First-principles data

At the r2SCAN+rVV10 level, an ultrathin sheet of ReMoS₃Se (Pm, no. 6) (3 layers) shows a density of electronic states g(E) within roughly 0.2 eV on either side of the Fermi level of 0.506 states/eV per atom. At the revPBE level, NbHf₂N₃ (P3̄m1, no. 164) shows a density of electronic states g(E) within roughly 0.4 eV on either side of the Fermi level of 0.335 states/eV per atom. According to MACE-MPA-0 (machine-learned potential), PbO-type FeTe (remark: doubtful: it includes the strain energy of another functional's geometry) has a ΔHf of 0.0 eV/atom. At the MS2 level, CuAl₂(1 1 0) surface (Pmmm, no. 47) (4.3 Å film) shows a density of electronic states g(E) within roughly 0.2 eV on either side of the Fermi level of 0.486 states/eV per atom. At the vdW-DF2 level, FeSi-type OsSi(0 0 1) surface (4.8 Å film) (remark: doubtful: it includes the strain energy of another functional's geometry) shows a surface energy σ of 1.9 J/m². According to HSE03, YLiSe₂ (R3̄m, no. 166) has a computed largest spacing between adjacent energy levels near the Fermi level of 2.205 eV and a computed ε(lowest unoccupied) − ε(highest occupied) of 2.205 eV. At the PBE level, the (100) surface of LuCoMnSi2 (I-4m2) (7.7 Å film) shows an average nearest-neighbour interatomic distance of 2.407 Å, a z_max − z_min of the slab's atomic positions of 6.132 Å and a separation of the closest pair of atoms of 2.240 Å. At the r2SCAN level, Au(1 1 1) surface (9.4 Å film) shows a computed electronic band gap of 0.0 eV. Experiment gives bulk Au (Fm-3m) a band gap of 0 eV (a metal, no gap). According to LDA, the (100) surface of Hf3ZrN4 (Imm2) (4.7 Å film) has a WF of 4.0 eV. At the PBE level, NiCo₂Mn(1 1 0) surface (Pmm2, no. 25) (8.2 Å film) shows a WF of 4.7 eV. According to PBEsol, neutral Va_{Li} (site 2 of 2) in NbTaLi₂O₆ (R3, no. 146) (40-atom cell) has a total spin magnetic moment of the cell of 0.999 μB and a largest local magnetic moment (spin contribution) of 0.085 μB. At the LDA level, an ultrathin sheet of SnGeSe₄ (P2/m, no. 10) (1 layer) shows an E_vac − E_VBM of 5.9 eV. According to PBEsol, Sc₂GaIn₃N₆ (Cm, no. 8) has a crystallographic density Dx of 5.683 g/cm^3, an average nearest-neighbour interatomic distance of 2.058 Å, a cell length a of 18.13 Å, a b lattice parameter of 3.461 Å, a length of lattice vector c of 5.479 Å and a β (conventional cell) of 90.13 deg. According to PBE, Al₃CuNi(112̄0) surface (P3m1, no. 156) (8.1 Å film) has a WF of 4.6 eV. According to r2SCAN+D4, HgCd₂Te₃(1 0 0) surface (I4̄m2, no. 119) (7.1 Å film) (remark: doubtful: it includes the strain energy of another functional's geometry) has a surface energy σ of 0.3 J/m². At the PBE level, PbBaCs₈Br₁₂ (R3̄, no. 148) (remark: doubtful) shows a me* of 2.00 m₀. According to rev-vdW-DF2, neutral Mo_{Ta} in Mo₂TaN₃ (Pmm2, no. 25) (24-atom cell, from the pure elements) (remark: doubtful: it includes the strain energy of another functional's geometry) has a defect formation enthalpy ΔHf of 1.7 eV. At the PET-MAD-S 1.6 (machine-learned potential) level, Sc_{Ca} in HgCaGeSb₂ (P6̄m2, no. 187) (1 in 6) shows an energy of substitution of 0.4 eV. According to PBEsol, FeLiAs(1 0 0) surface (P4/nmm, no. 129) (5.7 Å film) has a density of electronic states g(E) within roughly 0.2 eV on either side of the Fermi level of 0.672 states/eV per atom, a spin polarization around the Fermi energy of -26.58 % and a largest local magnetic moment (spin contribution) of 1.793 μB. According to LDA, an ultrathin sheet of Janus PtSSe (2 layers) has a computed electronic band gap of 0.3 eV. According to PBE, roquesite (InCuS₂) has a cell volume per atom of 22 Å^3/atom. As measured, it has a volume of 21.20 Å³/atom (diffraction). According to PBEsol, a neutral Fe-on-Pd antisite in L12 Pd3Fe (Pm-3m) (32-atom cell, Pd-rich) has a defect formation enthalpy ΔHf of 0.5 eV. According to r2SCAN, Mn_{Ni} in NiCoGeSi₃ (R3m, no. 160) (1 in 4) (remark: doubtful: it includes the strain energy of another functional's geometry) has an energy of substitution of 1.2 eV. According to rVV10, the (0 0 1) surface of sellaite (MgF₂) (10.7 Å film) has an electron affinity (EA) of 2.1 eV. According to PBE+D3(BJ), an ultrathin sheet of Bi₂Te₃ (R3̄m, no. 166) (2 layers) has an electron affinity (EA) of 4.4 eV. As measured, Bi2Te3 (R-3m) has an electron affinity of 5.2 eV. At the PBE level, TaTiHfN₃(112̄0) surface (P3m1, no. 156) (4.6 Å film) shows a WF of 3.3 eV. At the PW91 level, Ge₂Si(1 0 0) surface (Pmn2₁, no. 31) (6.0 Å film, hydrogen-capped) shows a computed minimum vertical band gap of 1.649 eV. According to r2SCAN, AgMg₂Sr (P4/mmm, no. 123) has a density of electronic states g(E) within roughly 0.4 eV on either side of the Fermi level of 0.545 states/eV per atom. At the HSE06 level, Mg₄TeSSe₂ (I4̄2m, no. 121) (remark: doubtful: it includes the strain energy of another functional's geometry) shows an alloy formation enthalpy from the P4̄m2 parent compounds Mg₂SSe and Mg₂TeSe of 2.420 meV/atom. According to r2SCAN, HfGeSi₂O₈ (C222, no. 21) has a ΔHf of -2.7 eV/atom. According to MACE-MPA-0 (machine-learned potential), HfCd₂O₄ (Pbam, no. 55) has a bulk modulus K of 87 GPa. At the r2SCAN level, SrCl₂(1 0 0) surface (Pnnm, no. 58) (6.6 Å film) shows an electron affinity (EA) of 1.9 eV.